Computed values

According to DFT (PBEsol), RbW (Pm-3m) has an ω_max(Γ) of the simulation cell of 135.7 cm-1 and a density of electronic states g(E) within roughly 0.4 eV on either side of the Fermi level of 2.112 states/eV per atom. At the GFN1-xTB (tight binding) level, B2NAs (P-4m2) (at 9 GPa) shows a calculated bandgap of 2.09 eV. At the PET-OMAD-S (machine-learned potential) level, Al3PSb2 (I-4m2) shows a G_H of 31.33 GPa, an isotropic Young's modulus in the Voigt–Reuss–Hill (VRH) scheme of 80.08 GPa, an elastic modulus C11 of 109.7 GPa, an elastic modulus C12 of 26.82 GPa, an elastic modulus C13 of 45.15 GPa and an elastic modulus C33 of 87.92 GPa. At the DFT (r2SCAN) level, B2 ScAg (Pm-3m) (+3% uniaxial strain along [001]) shows a lowest zone-center optical phonon frequency (negative if imaginary) of 161.7 cm-1. According to DFT (r2SCAN), tetragonal YC2 (ε_[001] = -1%, uniaxial) (remark: without LO-TO splitting) has a top zone-centre optical mode of 1698 cm-1. At the DFT (LDA) level, TiTaSi2 (P4/mmm) (on the lattice of TiTaAl2) (remark: doubtful) shows a Fermi-surface average of v_F of 4.155 10⁵ m/s. At the hybrid DFT (HSE06) level, Ga2AlN3 (I-4m2) (+1% (001) biaxial strain, out-of-plane dimension fixed) shows a calculated smallest direct gap of 3.623 eV. Measurements on Ga2AlN3 (alloy, P63mc) find a band gap of 4.09 eV (film, photoluminescence peak). At the DFT (PBEsol) level, 2H-CuGaO2 (P63/mmc) shows an E_form of -1.38 eV/atom. According to DFT (PBEsol), TaAl (P4/mmm) has a lowest zone-center optical phonon frequency (negative if imaginary) of 217.6 cm-1. At the DFT (LDA) level, IrPtAg2 (P4/mmm) shows a magnetic moment of 0.00 Bohr magnetons per atom. According to GW (G0W0 from PBE), B3 ZnO (+1.5% (001) biaxial strain) has a calculated bandgap of 1.71 eV. When unstrained ZnO (zinc blende, F-43m) is measured, the band gap is 3.27 eV. At the DFT (PBEsol) level, stishovite (SiO2) (P = 7.5 GPa) shows a cell length a of 4.154 Å, a unit cell dimension c of 2.670 Å, a crystallographic density D_x of 4.332 g/cm3, a mean NN distance of 1.759 Å, a shortest Si nearest-neighbour distance of 1.759 Å and a longest Si bond length in the first coordination shell of 1.792 Å. In the lab, SiO2 (stishovite, P42/mnm) at ambient pressure shows a = 4.179, c = 2.665 Å (298 K, X-ray diffraction) and a density of 4.287 g/cm³ (X-ray density). At the PET-OMAD-S (machine-learned potential) level, naquite (FeSi) (P = 16 GPa) (remark: without LO-TO splitting) shows a top zone-centre optical mode of 516 cm-1. Experimentally, FeSi (cubic, P213) at ambient pressure has a highest zone-centre phonon of 466 cm⁻¹ (single crystal, 20 K, infrared reflectivity with Kramers-Kronig analysis). According to DFT (PBEsol), L12 ZrAl3 has a density of electronic states g(E) within roughly 0.2 eV on either side of the Fermi level of 0.439 states/eV per atom, a Fermi-surface average of v_F of 7.509 10⁵ m/s, a G_H of 71.27 GPa, an isotropic Young's modulus in the Voigt–Reuss–Hill (VRH) scheme of 175.6 GPa, an elastic modulus C11 of 189.4 GPa and an elastic modulus C12 of 69.26 GPa. Experimentally, ZrAl3 (phase not stated) has a Young's modulus of 196 GPa (phase of the measured sample not explicitly stated). At the MACE-MPA-0 (machine-learned potential) level, MgCuO2 (P-4m2) shows a lowest zone-center optical phonon frequency (negative if imaginary) of 183.2 cm-1. According to DFT (PBEsol), BGaP2 (P-4m2) has a B_0 of 118 GPa.